Simulation summary

When unstrained TiO2 (I41/amd) is measured, the volume is 11.17 Å³/atom (diffraction). When anatase TiO2 (I41/amd, #141) (uniaxial [001] strain of -1.5%) is calculated with r²SCAN, the cell volume per atom is 11.4 A^3/atom.

Measurements on KSrCO3F (P-6m2) find a volume of 16.07 Å³/atom (293 K, diffraction). When KSrCO3F (P-6m2) is calculated with r²SCAN, the cell volume per atom is 16.0 A^3/atom.

We ran PBE on ScPb2BiO6 (Fm-3m, #225) (same cell size and shape as ScPb2TaO6) (remark: doubtful) and found that its harmonic average of the effective mass of holes over crystal directions is 1.538 m_0.

We ran PBEsol on an ultrathin sheet of PdTaNbS6 (both in-plane lattice constants changed by +1%) and found that its calculated energy band gap is 0.00 eV.

We ran RPBE on ScIn2AlO6 (R3) (-1% uniaxial strain along [0001]) (remark: doubtful) and found that its harmonic average of the effective mass of holes over crystal directions is 2.988 m_0.

We ran SevenNet-0 (machine-learned potential) on V4GaTe8 (F-43m) and found that its G_Hill is 11.10 GPa, its isotropic Young's modulus in the Voigt–Reuss–Hill (VRH) scheme is 26.24 GPa, its elastic stiffness constant C11 is 24.27 GPa, its elastic stiffness constant C12 is 8.49 GPa, its elastic stiffness constant C44 is 13.95 GPa and its Hill-averaged Poisson ratio is 0.182.

When an ultrathin sheet of WSSe (both in-plane lattice constants changed by +1.5%) is calculated with HSE06, the calculated Eg (direct) is 2.104 eV.

When Pb6SeTe5 (C2/m, #12) (biaxial ε∥ = -1.2%, (100) plane) is calculated with HSE06@PBE, the calculated Eg (direct) is 1.008 eV.

When TiSn3S3Se5 (Pm, #6) is calculated with PBE+D3(BJ), the density is 5.277 g/cm³, the average nearest-neighbour interatomic distance is 2.588 angstrom, the cell length a is 6.494 angstrom, the b is 3.709 angstrom, the lattice parameter c is 11.69 angstrom and the β (conventional cell) is 90.54 °.

We ran PBEsol on GeSi2O6 (C222, #21) (6 GPa) and found that its cell volume per atom is 14.1 A^3/atom.

We ran PBEsol on ScBN2 (P3m1, #156) and found that its static dielectric constant is 34.1.

When MgAg4Sn (F-43m, #216) is calculated with PBE, the cell volume per atom is 20.2 A^3/atom.

When GaAl3N4 (Cm, #8) (biaxial ε∥ = -0.5%, (001) plane) is calculated with PBEsol, the effective mass of electrons is 0.28 m_0.

In the lab, GaN (F-43m) shows a Young's modulus of 293 GPa (film, Berkovich nanoindentation). In the lab, GaN (P63mc) shows a shear modulus of 118 GPa. When beta-GaN is calculated with rVV10, the G_Hill is 99.52 GPa and the isotropic Young's modulus in the Voigt–Reuss–Hill (VRH) scheme is 248.4 GPa.

We ran r²SCAN+rVV10 on ZrSiTe (P4/nmm, #129) (remark: doubtful: it relaxed to a cell whose proportions differ from the given one's by over 8%) and found that its electronic DOS in a window of about ±0.2 eV centered on the Fermi energy is 0.199 states/eV per atom.

We ran LDA (VWN) on W3Mo3PtAg (Pmmm, #47) and found that its calculated energy band gap is 0.00 eV.